First-principles data

1. orthorhombic PtSi in Pnma, #62: r2SCAN atomic volume 15.1 Å^3/atom [experiment: volume = 14.95 Å³/atom (diffraction)]
2. hcp Mg: r2SCAN atomic volume 22.4 Å^3/atom [experiment: volume = 23.24 Å³/atom (diffraction)]
3. hexagonal LiZnSb in P63mc: r2SCAN atomic volume 20.2 Å^3/atom
4. fluorite-type H2Sc in Fm-3m, #225: r2SCAN atomic volume 9.0 Å^3/atom [experiment: volume = 9.12 Å³/atom (diffraction)]
5. Nb4NiSi in P4/mcc: r2SCAN atomic volume 15.9 Å^3/atom
6. LiGeB in F-43m: r2SCAN atomic volume 11.3 Å^3/atom
7. ThGe in Fm-3m: r2SCAN+rVV10 atomic volume 28.0 Å^3/atom [experiment: volume = 27.63 Å³/atom (diffraction)]
8. rhombohedral BrSbSr2 in R-3m, #166: r2SCAN+rVV10 atomic volume 36.1 Å^3/atom
9. K3CoF6 in Fm-3m: r2SCAN atomic volume 15.7 Å^3/atom
10. Heusler ScPd2Al in Fm-3m: PBEsol atomic volume 15.7 Å^3/atom
11. KLiTe in P4/nmm: r2SCAN atomic volume 30.1 Å^3/atom [experiment: volume = 30.12 Å³/atom (diffraction)]
12. trigonal Bi2LaLi3 in P-3m1, #164: r2SCAN atomic volume 24.6 Å^3/atom [experiment: volume = 24.06 Å³/atom (200 K, diffraction)]
13. LaCuZnP2 in P3m1: r2SCAN atomic volume 19.3 Å^3/atom
14. LiBeAs in P4/nmm: r2SCAN atomic volume 14.5 Å^3/atom [experiment: volume = 14.57 Å³/atom (diffraction)]
15. cubic InTe in Fm-3m, #225: r2SCAN+rVV10 atomic volume 29.6 Å^3/atom [experiment: volume = 29.22 Å³/atom (diffraction)]
16. SrZnIn3 in I4mm: r2SCAN atomic volume 25.9 Å^3/atom
17. orthorhombic AgRb2S4Ta in Fddd, #70: r2SCAN+rVV10 atomic volume 29.0 Å^3/atom [experiment: volume = 29.64 Å³/atom (diffraction)]
18. cubic F6MgZr: r2SCAN atomic volume 15.9 Å^3/atom
19. cubic F6SnZn in Fm-3m, #225: PBEsol atomic volume 15.8 Å^3/atom [experiment: F6SnZn (R-3): volume = 13.55 Å³/atom (diffraction)]
20. tetragonal B2Ir2Mg in I4/mmm, #139: r2SCAN atomic volume 11.6 Å^3/atom
21. Ni3Sn-type La3Al in P63/mmc: r2SCAN atomic volume 30.9 Å^3/atom
22. cubic AlAu2Hf in Fm-3m, #225: PBEsol atomic volume 17.5 Å^3/atom
23. Rb2SiF6 in Fm-3m: r2SCAN atomic volume 16.5 Å^3/atom
24. cubic CeHg2Mg in Fm-3m, #225: r2SCAN atomic volume 24.7 Å^3/atom
25. tetragonal BaMoO4: r2SCAN atomic volume 16.8 Å^3/atom [experiment: volume = 16.67 Å³/atom (298 K, diffraction)]
26. gamma-AlTi in P4/mmm, #123: PBEsol atomic volume 15.8 Å^3/atom
27. cubic F6GaK3 in Fm-3m, #225: r2SCAN atomic volume 16.4 Å^3/atom [experiment: volume = 16.26 Å³/atom (diffraction)]
28. rhombohedral KS2Sb in R-3m, #166: r2SCAN+rVV10 atomic volume 25.7 Å^3/atom
29. A15 IrMo3: r2SCAN atomic volume 15.3 Å^3/atom
30. trigonal F6K2Ti in P-3m1, #164: r2SCAN+rVV10 atomic volume 13.9 Å^3/atom [experiment: volume = 14.63 Å³/atom (diffraction)]
31. cubic H2Ta in Fm-3m, #225: r2SCAN atomic volume 7.7 Å^3/atom
32. cubic BiO6Sr2Y in Fm-3m, #225: r2SCAN atomic volume 15.3 Å^3/atom